Simulation summary

We ran LDA on Sn2Pb3Si3 (P3m1, No. 156) and found that its density of states within about 0.4 eV of the Fermi level is 0.158 states/eV per atom.
When YNi2Ge2 (I4/mmm, No. 139) is calculated with PBE, the formation energy is -0.70 eV/atom.
We ran r2SCAN on Al5InGa2P6As2 (P1, No. 1) and found that its volume is 21.7 Å³/atom.
We ran PBE on zinc-blende ZnS (110) (F-43m, No. 216) (9.6 Å thick film) and found that its ionization potential is 6.06 eV. In the lab, the (110) surface of ZnS (F-43m) shows an ionisation energy of 7.5 eV ((110) face, photoemission).